Simulation summary

Calculations on HfCu2Si2 (I4/mmm) with r2SCAN yield a magnetic moment per atom of 0.00 μB per atom.
With r2SCAN, we obtain for BiBO3 (P2_13) an incompressibility of 0 GPa.
Calculations on Sr2GaNbO6 (I4/m) with r2SCAN yield a crystallographic density D_x of 5.88 g/cm³, an energy above the convex hull of competing phases of -28 meV/atom and an atomisation energy per atom of 5.97 eV atom⁻¹.
With r2SCAN, we obtain for LiGdMgN2 (P3m1) (remark: the magnetic order is undecided) a site magnetic moment (max.) of 6.89 Bohr magnetons, a μ_0M of 1.32 T and a magnetic energy difference ΔE = E_other − E_FM (lowest-energy other order) of 0.0 meV per magnetic atom.
With r2SCAN, we obtain for Zr3In2C2(0001) surface (R-3m) a γ_surf of 0.54 J/m².
Calculations on a neutral Mn vacancy in CaMn2(P2O7)2 (P1) (Mn-rich) with r2SCAN+U yield a defect formation enthalpy ΔH_f of 9.23 eV.
Calculations on WIr(001) surface (Pmma) with r2SCAN (remark: on the W side of (001), O next to W, H to Ir and W) yield a dissociation barrier of adsorbed H2O (r2SCAN) of 0.31 eV, a DFT-r2SCAN transition-state energy for bond cleavage in H2O of -0.64 eV and an adsorption energy ΔE_ads of H2O dissociated into neighboring fragments, calculated with r2SCAN of -1.92 eV.
Calculations on Na3Zn2SbO6 (C2/m) with HSE06 yield a computed minimum direct band gap of 4.12 eV.
Calculations on KMnW2O8 (P-1) with r2SCAN+U yield a formation energy per atom of -2.21 eV atom⁻¹.
With HSE06, we obtain for NiSnF8 (P-1) a computed electronic band gap of 3.40 eV.
With r2SCAN, we obtain for Zn3Si2P2Se4 (I-42d) a formation energy per atom of -0.58 eV atom⁻¹.
Calculations on GdCuHg6Cd8Te8Se8 (Pm) with r2SCAN+rVV10 yield a V/N of 31.3 Å3/atom.
Calculations on Hf3AsN3 (C2/m) with r2SCAN yield a crystallographic density D_x of 9.84 g/cm³, an energy above the convex hull of competing phases of -32 meV/atom and an atomisation energy per atom of 6.89 eV atom⁻¹.
With the study of doping limits (r2SCAN+rVV10, against HSE06's band edges), we obtain for Na4SnS4 (P-42_1c) a lowest Fermi level attainable by p-type doping, referenced to the VBM of 0.17 eV and an n-type pinning energy below the CBM of 0.18 eV.
Calculations on Hf5TiO12 (P1) with HSE06 yield a computed minimum direct band gap of 5.42 eV.
With r2SCAN+rVV10, we obtain for TeS (P3_121) a V/N of 28.6 Å3/atom.
With r2SCAN+rVV10, we obtain for Be2BPN4 (Pmn2_1) a formation energy per atom of -1.22 eV atom⁻¹.
With HSE06, we obtain for RbLi2Bi2SbTe3Se3 (Cm) a computed electronic band gap of 1.46 eV.
With r2SCAN+rVV10, we obtain for LaZnSbTe (P-3m1) a V/N of 32.1 Å3/atom.
With r2SCAN+U, we obtain for Fe2CrO4 (P4_122) a shear modulus G of 61 GPa and an elastic modulus (E) of 165 GPa.
With r2SCAN, we obtain for BaPt2In2 (I4/mmm) a magnetic moment per atom of 0.00 μB per atom.
Calculations on Zr3Ti3W4Se6S14 (P3) with r2SCAN+rVV10 yield a V/N of 21.5 Å3/atom.
With HSE06, we obtain for SrSb3S3Br5 (P1) a computed minimum direct band gap of 2.58 eV and a computed band-gap energy (incl. SOC) of 2.41 eV.
Calculations on PbS (Pnma) with r2SCAN+rVV10 yield a V/N of 26.2 Å3/atom. In the lab, PbS (Fm-3m) shows a volume of 26.06 Å³/atom (250 K, diffraction).